DFT results

At the MACE-MPA-0+D3(BJ) (machine-learned potential) level, rhombohedral AlLaH6 (space group R-3m, no. 166) shows a mean atomic volume of 9 Å³ per atom. At the PET-MAD-S 1.6 (machine-learned potential) level, monoclinic TiZr2N3 (space group C2/m, no. 12) shows a mean atomic volume of 11 Å³ per atom. At the rev-vdW-DF2 level, trigonal Sc2Ge2Te5 (space group P-3m1, no. 164) (under biaxial strain of +3% in the (0001) plane) shows a mean atomic volume of 30 Å³ per atom. At the PBE level, zinc-blende Si0.5Ge0.5 shows a mean atomic volume of 22 Å³ per atom. At the PET-MAD-S 1.6 (machine-learned potential) level, rhombohedral HgPb3Se4 (space group R-3m, no. 166) shows a mean atomic volume of 28 Å³ per atom. At the PBEsol level, tetragonal Zn4P2S (space group P4/mmm, no. 123) shows a mean atomic volume of 17 Å³ per atom. In the lab, unstrained MgSiO3 (Pbca) shows a volume of 10.41 Å³/atom (diffraction). According to PBE, MgSiO3 (space group R32) (-2.4% uniaxial strain along [1-100]) has a mean atomic volume of 9 Å³ per atom. At the PET-OMat-S (machine-learned potential) level, tetragonal NiCrBa2O6 (space group P4/mmm, no. 123) (remark: doubtful: it relaxed to a cell whose proportions differ from the given one's by over 8%) shows a mean atomic volume of 13 Å³ per atom. According to PBEsol, Sc3GaN4 (space group Pmmm) has a mean atomic volume of 11 Å³ per atom. Experiment gives PbF2 (Pnma) a volume of 15.91 Å³/atom (diffraction). At the SevenNet-0 (machine-learned potential) level, orthorhombic PbF2 shows a mean atomic volume of 17 Å³ per atom. At the MACE-MPA-0 (machine-learned potential) level, monoclinic TiTa2HfO8 (space group Pm, no. 6) (8 GPa) shows a mean atomic volume of 11 Å³ per atom. In experiments on Cu3Ba2YO7 (Pmmm), the volume is 13.28 Å³/atom (diffraction). At the PBE level, Y-123 (Cu3Ba2YO7) shows a mean atomic volume of 14 Å³ per atom.